Calculated properties

Pt3Si [Pnma]
functional: r2SCAN meta-GGA
atomic volume: 15 Å3/atom

cubic TiAl12 [Im-3]
functional: r2SCAN meta-GGA
atomic volume: 17 Å3/atom

tetragonal HfGa2Al3 [P-4m2]
functional: r2SCAN+D3(BJ)-ATM
atomic volume: 18 Å3/atom

tetragonal Al2Te3 [I41md]
functional: DFT (PBEsol)
atomic volume: 35 Å3/atom

rhombohedral KNa2Au3P2 [R-3m]
functional: vdW-DF-cx
atomic volume: 23 Å3/atom

rhombohedral AuIn2Sn2Sb [R-3m]
functional: r2SCAN+SOC
atomic volume: 26 Å3/atom

Pd6NiAg2Sn3 [C2/m]
functional: SevenNet-l3i5 (machine-learned potential)
atomic volume: 17 Å3/atom

hexagonal Ba2Zn2GeSi [P-6m2]
functional: PET-MAD-S 1.6 (machine-learned potential)
atomic volume: 27 Å3/atom

hexagonal Hf3Zr3CoAlIn [P-6]
functional: r2SCAN meta-GGA
atomic volume: 20 Å3/atom

ScSb3Se4S2 [Pm]
functional: r2SCAN+D3(BJ)
atomic volume: 26 Å3/atom

PdSn4 [Ccce]
functional: PET-OMat-S (machine-learned potential)
atomic volume: 25 Å3/atom
expt.: volume 23.55 Å³/atom (diffraction)

triclinic Li4SnPbI8 [P-1]
functional: DFT (PBEsol)
atomic volume: 33 Å3/atom

Zr6Mn7 [R-3m]
functional: DFT (PBEsol)
atomic volume: 15 Å3/atom

tetragonal Ti5NiGa4 [P4/mmm]
functional: r2SCAN+rVV10
atomic volume: 15 Å3/atom

Ti5Se4 [I4/m]
functional: PET-OMat-S (machine-learned potential)
atomic volume: 18 Å3/atom

tetragonal VWSi4 [P4/mmm]
functional: r2SCAN meta-GGA
atomic volume: 13 Å3/atom

monoclinic BiSbP2Te6 [Cm]
functional: rev-vdW-DF2
atomic volume: 30 Å3/atom

orthorhombic Ga2SbP [Pmc21]
functional: BEEF-vdW
atomic volume: 25 Å3/atom

tetragonal K3ZnH5 [I4/mcm]
functional: r2SCAN+D3(BJ)
atomic volume: 17 Å3/atom
expt.: volume 17.83 Å³/atom (diffraction)

monoclinic RbAgO2 [C2/c]
functional: HSE06 hybrid DFT
atomic volume: 22 Å3/atom

rhombohedral Ag3Cu [R-3m]
functional: MACE-MPA-0 (machine-learned potential)
atomic volume: 17 Å3/atom

trigonal ZnGeTe [P3m1]
functional: vdW-DF3-opt2
atomic volume: 23 Å3/atom

tetragonal NiPdSi2 [P4mm]
functional: r2SCAN+rVV10
atomic volume: 13 Å3/atom

monoclinic Mo2Ru3Ni [Cm]
functional: SevenNet-0 (machine-learned potential)
atomic volume: 14 Å3/atom